At the HSE06 level, Zn(N3)2 (C2, No. 5) shows a heat of formation of 0.5 eV atom⁻¹. Experiment gives Zn(N3)2 (phase not stated) a formation enthalpy of 52 kcal/mol (298.15 K).
At the r2SCAN+D4 level, 2H-MoTe2 shows a heat of formation of -0.3 eV atom⁻¹. Experimentally, MoTe2 (P21/m) has a formation enthalpy of -84 kJ/mol (powder, 298.15 K, quoted from O'Hare and Hope).
According to r2SCAN+U, Li2PbNiO4 (P4122, No. 91) has a magnetization M of 0.0 μB/atom.
According to r2SCAN, L10 PdCd has a heat of formation of -0.5 eV atom⁻¹.
At the r2SCAN, static, by perturbation theory level, SnP2S6 (Cc, No. 9) shows a maximum co-polarised NLO coefficient d in the static limit of 33.49 pm/V and a powder-averaged static SHG coefficient of 21.61 pm/V.
At the an optimally tuned hybrid (PBE-based, with a spin-orbit correction) level, Ba3TeO6 (Cc, No. 9) shows a computed Eg^dir − Eg (optimally tuned hybrid) of 0.00 eV.
At the r2SCAN level, orthorhombic antiperovskite Ca3SiO (Pnma, No. 62) shows a r2SCAN electron-phonon coupling constant λ at a doping of 0.05 electrons per atom of 0.17, an ω_log (r2SCAN, electron doping of 0.05 e/atom) of 19.6 meV, a superconducting critical temperature Tc at an electron doping of 0.05 per atom (anisotropic theory, r2SCAN) of 0.0 K and a r2SCAN superconducting transition temperature at a doping of 0.05 electrons per atom of 0.0 K.
At the r2SCAN+rVV10 level, the (114) surface of Ga3AlSb2As2 (P-4m2) shows a surface energy σ of 0.7 J/m2.